compound; space group; case; method; result; experiment
K2LiAs; R3m; on the lattice of K2LiSb; revPBE0; computed band gap 1.54 eV; -
wurtzite GaP; P63mc; -1.5% biaxial strain in the (11-20) plane; PBEsol; volume 19.6 Å³/atom; unstrained GaP (F-43m): volume = 20.24 Å³/atom (diffraction)
rhombohedral SnGeSb2Te5; R3m, No. 160; -; r2SCAN+rVV10; "elastic constant C44 14.37 GPa; Poisson's ratio (Hill average) 0.288"; -
cubic RuPdGa2; Fm-3m, No. 225; -; SCAN; "density of states within about 0.2 eV of the Fermi level 0.408 states/eV per atom; mean Fermi velocity 4.815 10⁵ m/s"; -